[CHGNet 0.3.0 (machine-learned potential)] InGa4Sb5 (R3m), +1.2% biaxial strain in the (0001) plane: average volume per atom = 31 A^3/atom
[DFT-r2SCAN] rhombohedral W₂GaC (R3m, No. 160), +1.2% biaxial strain parallel to (0001): average volume per atom = 13 A^3/atom
[PET-OMAD-S (machine-learned potential)] hexagonal Zr₃Au₃Cu₂ (P-62m, No. 189): average volume per atom = 17 A^3/atom
[DFT (LDA)] zinc-blende magnesium telluride: average volume per atom = 32 A^3/atom [measured: MgTe (P63mc): volume 32.42 Å³/atom (diffraction)]
[r2SCAN+D4] Fr2AgSbBr2Cl4 (I4/mmm): average volume per atom = 32 A^3/atom
[DFT (LDA)] monoclinic Tl₂Pb₂S₃ (C2/m, No. 12): average volume per atom = 26 A^3/atom
[HISS] Y2Sc4In2PN (I4/mmm): average volume per atom = 22 A^3/atom
[DFT (LDA)] orthorhombic carbon diselenide (CSe₂) (Cmce, No. 64), at 3 GPa: average volume per atom = 21 A^3/atom
[DFT-HSE06] tetragonal RuSn₂ (I4/mcm, No. 140), +1.6% biaxial strain parallel to (100): average volume per atom = 20 A^3/atom [measured: unstrained RuSn2 (I4/mcm): volume 19.37 Å³/atom (diffraction)]
[DFT-PBEsol] tetragonal NbAuAl₂ (P4/mmm, No. 123), -2% biaxial strain parallel to (100): average volume per atom = 16 A^3/atom
[TM] tetragonal CaMgAg (I4mm, No. 107): average volume per atom = 24 A^3/atom
[PBEsol+D3(BJ)] CdSnAsSb (R3m), +3% uniaxial strain along [0001]: average volume per atom = 30 A^3/atom